Simulation summary

Crystal	Space group	Method	Average volume per atom [Å^3/atom]	measured
SnHf2GeTe6	Cm	r2SCAN+rVV10	31.4	-
Pr2O2Te	I4/mmm	r2SCAN	21.9	volume 21.16 Å³/atom (diffraction)
ZrCu2Br6	Cm	r2SCAN+rVV10	27.3	-
NaKSb2S4	P2/c	r2SCAN+rVV10	26.1	-
HgLiB3O6	P2_1	HSE06	12.2	-
Ca2Br3F	Pnma	vdW-DF3-opt2	25.9	-
Ca2PdH4	I4/mmm	r2SCAN+rVV10	12.2	-
InSn2Cl5	P21/c	r2SCAN	29.2	-
Hg2Rh5MgB2	P4/mbm	r2SCAN	13.8	-
cubic TiPbO3	-	r2SCAN+rVV10	12.1	TiPbO3 (P4mm): volume 12.68 Å³/atom (298 K, diffraction)
HgBr2	P-3m1	r2SCAN+rVV10	29.4	HgBr2 (Cmc21): volume 32.73 Å³/atom (diffraction)
AuPt2La4	Fdd2	r2SCAN	28.2	-
LaRu2B2	Fddd	r2SCAN	15.1	-
PbMg2	Fm-3m	r2SCAN	26.5	volume 26.62 Å³/atom (diffraction)
CuBi2KS4	Cm	r2SCAN+rVV10	24.5	CuBi2KS4 (Cmc21): volume 24.71 Å³/atom (diffraction)
Na2PdF	R-3m	r2SCAN	15.0	-
PdK2H8F12	P-1	r2SCAN+rVV10	12.0	-
CaMg4Ag2Ge2	P4/mmm	r2SCAN	20.3	-
BeSiN2	P-4m2	r2SCAN	8.3	BeSiN2 (Pna21): volume 8.36 Å³/atom (diffraction)
PtHf2Se4S2	C2/m	r2SCAN+D4	24.0	-
PbCaS2	R-3m	r2SCAN+rVV10	24.7	-
AlCd4Sc2Li	P4/mmm	PBEsol	19.1	-
RuTh3	Cmcm	PBEsol	26.5	-
Mg3InN	Pm-3m	r2SCAN	16.6	-